With hybrid DFT (HSE06), we obtain for a (010) thin film of Hg4BeTe5 (about 9 Å thick (on the ordered crystal's own axes)) a calculated direct gap E_g,dir of 1.567 eV. With DFT (r2SCAN), we obtain for a (100) slab of BiSb3Se6 (P21/m) (11.4 Å film) a calculated direct gap E_g,dir of 0.815 eV. Calculations on a (100) slab of CdPb2S3 (Imm2) (8.4 Å film) with hybrid DFT (HSE06) yield a calculated direct gap E_g,dir of 1.943 eV. With TASK, we obtain for a (100) slab of CaC2-type BaO2 (3.8 Å film) (remark: doubtful: the result may have an error that comes from the set-up or the analysis) a calculated direct gap E_g,dir of 3.952 eV. With DFT (PBEsol), we obtain for a (100) slab of β-GaAgO2 (13.6 Å film) (remark: doubtful: the gap is so narrow that the bands may be crossed or inverted) a calculated direct gap E_g,dir of 0.342 eV. As measured, bulk GaAgO2 (Pna21) has a band gap of 2.19 eV (powder). With BEEF-vdW, we obtain for a 2D form of In3BiSb2Te9 (Cm) (1 layer) a calculated direct gap E_g,dir of 0.634 eV. Calculations on a (010) slab of NbLaO4 (P2/c) (17.0 Å film) with HSEsol+SOC yield a calculated direct gap E_g,dir of 5.094 eV. Experiment gives NbLaO4 (C2/c) an optical gap of 4.35 eV (from a fit that allows for excitons, at an unstated temperature, by diffuse reflectance, on a powder). Calculations on CsPbAs (R3m) with DFT (PBEsol) (remark: doubtful: it relaxed to a cell whose proportions differ from the given one's by over 8%) yield a calculated direct gap E_g,dir of 0.770 eV. With hybrid DFT (HSE06), we obtain for the (001) surface of TlPO3 (P21/c) (12.1 Å film) a calculated direct gap E_g,dir of 5.254 eV. Calculations on a (100) thin film of BiMgS2Br (about 13 Å thick (on the ordered crystal's own axes), with La for the outermost Bi) with HISS yield a calculated direct gap E_g,dir of 2.414 eV. With HISS, we obtain for a (100) slab of Cu2MgGeSe4 (I-42m) (14.3 Å film) a calculated direct gap E_g,dir of 1.685 eV. With r2SCAN+SOC, we obtain for a (010) slab of HgBa2PSb (P21/m) (11.7 Å film) a calculated direct gap E_g,dir of 0.750 eV. With GW (G₀W₀@PBEsol), we obtain for a (100) slab of Mg3S2Se (Immm) (3.7 Å film) a calculated direct gap E_g,dir of 4.058 eV. Calculations on a (110) slab of Li2O (Fm-3m) (8.1 Å film) with evGW0@r2SCAN (remark: doubtful) yield a calculated direct gap E_g,dir of 6.557 eV. With DFT (r2SCAN), we obtain for a (001) slab of perovskite PbCaO3 (8.5 Å film) a calculated direct gap E_g,dir of 1.008 eV. With HSE12s, we obtain for a (11-20) slab of ZrLaSbO6 (P312) (10.8 Å film) a calculated direct gap E_g,dir of 4.814 eV. With hybrid DFT (HSE06), we obtain for a (100) slab of TlAgI2 (I4/mcm) (8.2 Å film) a calculated direct gap E_g,dir of 2.533 eV. With rVV10, we obtain for ZrSe2I2 (C2/m) a calculated direct gap E_g,dir of 1.042 eV. Calculations on a (100) slab of In2CuAgS4 (I-42m) (5.6 Å film) with DFT (PBEsol) yield a calculated direct gap E_g,dir of 1.327 eV. With hybrid DFT (HSE06), we obtain for AlBi2ScO6 (P21/c) a calculated direct gap E_g,dir of 3.802 eV. Calculations on the (110) surface of Na5BrI4 (I4/mmm) (12.7 Å film) with DFT (PBEsol) yield a calculated direct gap E_g,dir of 3.755 eV. Calculations on AuSbS2 (P-1) with r2SCAN+SOC yield a calculated direct gap E_g,dir of 1.540 eV. Calculations on a (010) slab of Al3In2PAs4 (Cm) (6.1 Å film) with hybrid DFT (HSE06) yield a calculated direct gap E_g,dir of 1.299 eV. With DFT (r2SCAN), we obtain for a (100) slab of GeSi3 (Pmmn) (7.8 Å film, hydrogen-capped) a calculated direct gap E_g,dir of 1.454 eV.